With HSE06, we obtain for As1 Pb1 Sb1 Zn1 (Cc) a volume per atom of 30 Å^3/atom.
Calculations on Cd1 Pb1 Se4 Sn2 (C2/m) (+3% (010) biaxial strain, out-of-plane dimension fixed) with PBEsol yield a computed electronic band gap of 0.2 eV.
Calculations on K1 O4 Rb2 V1 (I-42m) (P = 2.5 GPa) with PBEsol yield a softest optical mode frequency at q = 0 (negative if unstable) of 27.68 cm^-1, an average ε∞ of 2.901, a mean long-wavelength refractive index of 1.703 and an optical anisotropy Δn (ne − no) of -0.020.
Experiment gives Al1 Cs1 H4 (phase not stated) a formation enthalpy of -165 kJ/mol (298 K). With RPA@r²SCAN, we obtain for Al1 Cs1 H4 (F-43m) a formation energy from the elements of -0.3 eV atom⁻¹.
With r2SCAN, we obtain for S1 Se1 Si1 (I212121) a formation energy from the elements of -0.6 eV atom⁻¹.
Calculations on Cd1 Ga1 Sb1 Te1 (R3m) with HSE06 yield a formation energy from the elements of -0.4 eV atom⁻¹.
Calculations on Hf1 N2 O1 Ti1 (I4mm) (+0.8% (110) biaxial strain) with PET-OMAD-S (machine-learned potential) yield a volume per atom of 16 Å^3/atom.
In experiments on SrZnO2 (Pnma) at ambient pressure, the volume is 13.90 Å³/atom (diffraction). With PET-MAD-S 1.6+D3(BJ) (machine-learned potential), we obtain for SrZnO2 (Pnma) (at 4 GPa) a volume per atom of 13 Å^3/atom.